[PBEsol] W3Mo2 (C2/m, No. 12), +2% biaxial strain in the (010) plane, other dimensions held: DOS within ~0.2 eV of E_F = 0.537 states/eV per atom
[PBE+D4] GaAlO3 (R3m), -1% biaxial strain in the (0001) plane: electron effective mass = 0.33 m0
[LAK] GaAlAs2 (P3m1, No. 156): harmonic mean of the directional hole effective masses = 0.227 m0
[MACE-MPA-0 (machine-learned potential)] Cu4GeP10 (R3m): heat of formation = -0.11 eV atom⁻¹
[r2SCAN] SnSSe, 2D sheet, -0.75% uniaxial strain in its plane, at right angles to a shortest lattice vector (remark: doubtful): ionization potential = 6.63 eV
[PET-OMAD-S (machine-learned potential)] ScAlN2 (P3m1, No. 156), -1.2% uniaxial strain along [11-20]: volume per atom = 12.2 A^3/atom
[PBE+D3(BJ)] Li2CdGeO4 (C2/m, No. 12): heat of formation = -1.69 eV atom⁻¹
[PET-MAD-S 1.6 (machine-learned potential)] AuGaTe2 (P3m1, No. 156), -2% biaxial strain in the (0001) plane: volume per atom = 30.1 A^3/atom
[PBEsol] Pb2HfZrO6 (I4/m, No. 87): heat of formation = -2.61 eV atom⁻¹
[rSCAN] rutile-type silicon dioxide: relative total energy (Ima2 phase taken as zero) = 122.1 meV per atom
[MACE-MPA-0 (machine-learned potential)] MgZnO2 (Pmn21, No. 31) (remark: without LO-TO splitting): top zone-centre optical mode = 519 1/cm
[PBEsol] Ga3AlP4 (Amm2), -1.5% biaxial strain in the (001) plane: E_strain = 4.199 meV per atom, mean in-plane stress σ_∥ (positive = tensile) = -2.166 GPa
[PBE] In2GaAlP4 (P3m1): calculated minimum vertical band gap = 0.678 eV
[PET-OMat-S (machine-learned potential)] SnO2 (C2/m): volume per atom = 14.6 A^3/atom; vs lab value: SnO2 (P42/mnm): volume = 11.97 Å³/atom (diffraction)
[PBEsol] GeCO4 (P2): volume per atom = 10.1 A^3/atom
[PBE] KLiO (I4/mmm, No. 139): volume per atom = 20.3 A^3/atom
[PET-OMat-S (machine-learned potential)] shandite-type Ni3Sn2S2 (R-3m), +0.5% biaxial strain in the (10-10) plane: volume per atom = 16.7 A^3/atom; vs lab value: unstrained Ni3Sn2S2 (R-3m): volume = 16.25 Å³/atom (diffraction)
[PET-OMAD-S (machine-learned potential)] gamma-TiCu: volume per atom = 13.8 A^3/atom; vs lab value: volume = 14.22 Å³/atom (diffraction)
[PET-OMAD-S (machine-learned potential)] W3Mo5N8 (P-3m1, No. 164), -2% biaxial strain in the (0001) plane: volume per atom = 9.6 A^3/atom
[PBEsol] CdSn3Te4 (P-43m, No. 215) (remark: doubtful: the cell is unstable against strain in DFT): C11 = 29.74 GPa, C12 = 30.08 GPa, C44 = -15.29 GPa
[PBE] HfTiO4 (hafnium titanate) (P-4m2, No. 115), on the lattice of HfZrO4: calculated VBM–CBM gap = 2.10 eV; vs lab value: HfTiO4 (orthorhombic, Pbcn): optical gap = 3.42 eV (nanostructure, nanocrystalline sputtered film, allowed indirect transition, optical transmission)
[PBEsol] NiO (R-3m), +1.5% uniaxial strain along [11-20]: total magnetic moment per atom = 0.00 Bohr magnetons per atom
[PBEsol] CaMgPt3O8 (R3m, No. 160) (remark: doubtful: it includes the strain energy of another functional's geometry): heat of formation = -1.37 eV atom⁻¹
[PBEsol] Cu4TiS4 (I-42m), at 5 GPa: length of lattice vector a = 5.276 angstrom, unit cell dimension c = 10.29 angstrom, D_calc = 4.991 g cm⁻³, mean nearest-neighbour (NN) spacing = 2.239 angstrom, shortest S nearest-neighbour distance = 2.222 angstrom, longest S bond length in the first coordination shell = 2.289 angstrom
[LDA] SrMn2BiO6 (I4mm, No. 107), spins ferromagnetic: calculated VBM–CBM gap = 0.00 eV
[EAM (force field)] FePtPdNi (Pmmm, No. 47), +1.2% biaxial strain in the (010) plane: volume per atom = 13.0 A^3/atom
[PBEsol] RuCoSi2Sb2 (R3m, No. 160), +0.5% biaxial strain in the (0001) plane: strain component in the direction normal to (0001) = -0.737 %
[PBE] BiCuSeO (P4/nmm), +1.6% uniaxial strain along [100]: E_strain = 1.141 meV per atom
[rSCAN] AuCu3-type YSn3 (remark: doubtful: it includes the strain energy of another functional's geometry): heat of formation = -0.40 eV atom⁻¹; vs lab value: formation enthalpy = -209.2 kJ/mol (calorimetry)
[PBE] KLaZrTiO6 (P2/m): D_calc = 5.163 g cm⁻³, mean nearest-neighbour (NN) spacing = 2.135 angstrom, length of lattice vector a = 5.620 angstrom, lattice parameter b = 4.067 angstrom, unit cell dimension c = 5.812 angstrom, angle between the a and c axes of the conventional cell = 90.42 °
[RPBE] CdHg3SeTe3 (Pmm2, No. 25) (remark: without LO-TO splitting): top zone-centre optical mode = 150 1/cm
[PBE] CeAgCuGe2 (I-4m2, No. 119), -1% biaxial strain in the (001) plane: volume per atom = 19.1 A^3/atom